cubic Laves phase Pt2Tm; MS2; lattice constant a 7.529 Å [measured: a = 7.556 Å (diffraction)]
heazlewoodite (Ni3S2); r²SCAN; lattice constant a 5.690 Å [measured: a = 5.746, c = 7.134 Å (heazelwoodite, rhombohedral)]
CuHgO6Se2 (P2_1/c); HSE; lattice constant a 7.545 Å; lattice constant b 10.840 Å; lattice constant c 7.625 Å; cell angle β 95.74 degrees
Cl2MoO (C2/m); r²SCAN+D3; lattice constant a 12.913 Å; lattice constant b 3.757 Å; lattice constant c 6.522 Å; cell angle β 105.48 degrees [measured: a = 12.721, b = 3.755, c = 6.524 Å (monoclinic NbOCl2-type layered, on the paper's own axes)]